Simulation summary

With SG4, we obtain for ordered Sc₀.₂₅In₀.₇₅N [No. 215] a bulk modulus B of 139 GPa.
With r2SCAN-L, we obtain for Gd2MoO2 [I4/mmm] (-1% uniaxial strain along [001]) a magnetization M of 3.6 μ_B/atom.
With LDA, we obtain for Zn₆Fe [No. 225] a calculated E_gap of 0.0 eV.
Calculations on cubic WC with PBEsol (remark: doubtful) yield a ⟨vF⟩ of 7.439 10⁵ m/s.
With vdW-DF2, we obtain for spinel Ni₂GeO₄ (uniaxial strain ∥ [110]: -3%) a maximum spin magnetic moment on a single atom of 1.572 μ_B, an elastic strain energy of 6.127 meV/atom and a uniaxial stress (tension positive) of -6.010 GPa. Experiment gives unstrained Ni2GeO4 (spinel, Fd-3m) an ordered moment of 2.2 μB (for Ni, neutron diffraction).
With PET-MAD-S 1.6 (machine-learned potential), we obtain for gamma-ZrH [P42/mmc] (+1.6% biaxial strain in the (001) plane) a volume of 13 Å³/atom. Measurements on unstrained ZrH (P42/mmc) find a volume of 13.01 Å³/atom (diffraction).
Calculations on CoO₂ [No. 166] with r2SCAN+D3(BJ) yield an average DOS within approximately ±0.2 eV of the Fermi level of 0.665 states/eV per atom, a ⟨vF⟩ of 1.767 10⁵ m/s, a spin polarization around the Fermi energy of -97.94 % and a maximum spin magnetic moment on a single atom of 0.713 μ_B.
Calculations on MgZnAl4O8 [F-43m] (at 8 GPa) with r2SCAN yield a volume of 9 Å³/atom.
With AM05, we obtain for Co₂YSi₂ [No. 139] (pressurized to 10 GPa) a volume of 13 Å³/atom.
Calculations on BaSiO3 [P212121] (-3.6% biaxial strain in the (100) plane) with HSE06+BSE yield a refractive index n at 589 nm with electron-hole interaction of 1.801. In the lab, unstrained BaSiO3 (P212121) shows a refractive index of 1.67.
With HSE06, we obtain for Sn₃GaAu₂Ca₂ [No. 8] (pressurized to 0.5 GPa) a calculated E_gap of 0.0 eV.
Calculations on MoNbS4 [Pmma] with rVV10 yield a ΔEf of -1.1 eV atom⁻¹.
Calculations on Zn4S2SeTe [Pm] with rMS-RPBEl (remark: doubtful: it includes the strain energy of another functional's geometry) yield a ΔEf of -0.6 eV atom⁻¹.
With rVV10, we obtain for C₆H₁₀O₃ [No. 145] (pressurized to 2 GPa) (remark: without LO-TO splitting) a highest Γ-point phonon frequency of 3273 cm⁻¹.
Calculations on CoFe [No. 166] with PBEsol+DMFT yield a maximum dynamically screened moment of a d shell in the paramagnetic state of 1.314 μ_B, a largest instantaneous d-electron local moment of 2.180 μ_B and a QP mass enhancement of 2.428.
Calculations on TiMg₆S₈ [No. 225] with PBEsol (remark: without LO-TO splitting) yield a highest Γ-point phonon frequency of 359 cm⁻¹.
With mBEEF, we obtain for Fe4Co4PtNi [Amm2] a magnetization M of 1.9 μ_B/atom.
With r2SCAN, we obtain for Al₅CoTa [No. 123] an average DOS within approximately ±0.2 eV of the Fermi level of 0.442 states/eV per atom.
With MACE-MPA-0 (machine-learned potential), we obtain for Ba₆K₃SbP₂O₃ [No. 12] a lowest Γ-point phonon frequency excluding acoustic modes (imaginary reported as negative) of -41.86 cm⁻¹.
Calculations on thortveitite-type V₂Mn₂O₇ (-2.4% (001) biaxial strain) with HSE06 yield a distance from manganese to the furthest atom in its first coordination sphere of 2.267 Å and a strain along the (001) plane normal of 2.427 %.
Calculations on ordered AlP₀.₂As₀.₈ [No. 166] (uniaxial strain ∥ [0001]: +3.6%) with PBEsol yield a calculated E_gap of 0.0 eV.
With PBEsol, we obtain for NbLaBa₂O₆ [No. 12] a me* of 0.77 m_0.
Calculations on ordered GaAs₀.₂₅Sb₀.₇₅ [No. 121] with PET-OMat-S (machine-learned potential) yield a modulus of rigidity (Hill average) of 30.28 GPa, an E_Hill of 74.80 GPa, an elastic constant C11 of 75.39 GPa, an elastic constant C12 of 33.06 GPa, an elastic constant C13 of 33.04 GPa and an elastic constant C33 of 74.73 GPa.
With PBEsol, we obtain for In3AsSb2 [P-3m1] (+0.8% uniaxial strain along [0001]) an average DOS within approximately ±0.4 eV of the Fermi level of 0.526 states/eV per atom.
With B1WC, we obtain for C2H6N10O2 [P-1] (+2% biaxial strain in the (001) plane, other dimensions held) a calculated minimum direct energy gap of 4.724 eV.
Calculations on Ni₄YSi₆ [No. 121] with PBEsol+DMFT yield a maximum dynamically screened moment of a d shell in the paramagnetic state of 0.018 μ_B, a largest instantaneous d-electron local moment of 0.964 μ_B and a QP mass enhancement of 1.071.
Calculations on AlBiO3 [C2/m] with HSE06+BSE yield a median of the optical transition energies of 6.430 eV.
With r2SCAN, we obtain for GaSbO4 [Pnc2] a bulk modulus B of 216 GPa.
With PBEsol, we obtain for Co₃V₂ [No. 63] (remark: without LO-TO splitting) a highest Γ-point phonon frequency of 287 cm⁻¹.
Calculations on Nb₂BaSrO₆ [No. 123] with SevenNet-l3i5 (machine-learned potential) yield a modulus of rigidity (Hill average) of 72.64 GPa, an E_Hill of 190.5 GPa, an elastic constant C11 of 318.2 GPa, an elastic constant C12 of 94.85 GPa, an elastic constant C13 of 92.56 GPa and an elastic constant C33 of 316.2 GPa.
Calculations on Sb₄TeSe₃Cl₄ [No. 156] (-0.8% (0001) biaxial strain) with BEEF-vdW yield a me* of 0.28 m_0.
Calculations on PtCo₂ [No. 164] (-1% (0001) biaxial strain) with PBEsol yield a magnetization M of 1.2 μ_B/atom.